Simulation summary

Within DFT-PBEsol, Ag2LiCl2Br (P3m1, #156) (+3% (0001) biaxial strain, out-of-plane dimension fixed) is found to have a strain energy per atom of 8.903 meV/atom and a mean in-plane normal stress in the tension-positive convention of 2.346 GPa.
Within MACE-MPA-0 (machine-learned potential), intermetallic Fe3CoNi8 (Pmmm, #47) (-0.75% (100) biaxial strain) is found to have an atomic volume of 11 Å³ per atom.
ScRh6AsP3 (P-6) was studied in DFT (LDA), where its calculated E_gap equals 0.0 eV.
Within DFT-PBE, ordered Ta0.25Nb0.75C (C2/m, #12) (under 1.5 GPa pressure) is found to have a density of states within about 0.2 eV of the Fermi energy of 0.360 states/eV per atom.
Co4Ni4Si3Ge (Pm, #6) (+1% uniaxial strain parallel to [010]) was studied in DFT-PBE, where its first-shell Si bond distance (max.) equals 2.744 Å and its average transverse strain equals -0.365 %.
intermetallic CdAg (P-6m2, #187) was studied in DFT-PBEsol, where its atomic volume equals 18 Å³ per atom. Experimentally, CdAg (Pm-3m) has a volume of 18.46 Å³/atom (diffraction).
cadmium tin oxide (CdSnO3) (C2/m, #12) (+1% (010) biaxial strain) was studied in DFT-PBEsol, where its first-shell Sn bond distance (max.) equals 2.216 Å and its strain perpendicular to the (010) plane equals -0.639 %.
SrZnNF (P4/nmm, #129) was studied in DFT-PBEsol, where its ρ equals 5.545 g/cc, its mean NN distance equals 2.268 Å, its a-axis length equals 3.655 Å, its c lattice constant equals 8.342 Å and its ⟨dNN⟩ (N site, 4-fold coordination) equals 2.144 Å.
Within r2SCAN+D3(BJ), In2TeSe (R3m) is found to have a calculated Eg^dir of 0.401 eV.
Within DFT-PBEsol, ilmenite-type MnSnO3 (-2.25% (0001) biaxial strain) is found to have a calculated E_gap of 0.2 eV.
Within DFT-PBEsol, intermetallic TaIrAl2 (I-4m2, #119) is found to have a ρ of 11.76 g/cc, a mean NN distance of 2.731 Å, an a-axis length of 3.862 Å, a c lattice constant of 8.086 Å and a ⟨dNN⟩ (Ir site, 12-fold coordination) of 2.774 Å.
ordered Ge0.2Si0.8C (I-4m2, #119) (+2.4% uniaxial deformation along [110], cell otherwise fixed) was studied in DFT (LDA) (remark: doubtful), where its conduction-band effective mass equals 0.29 m_0.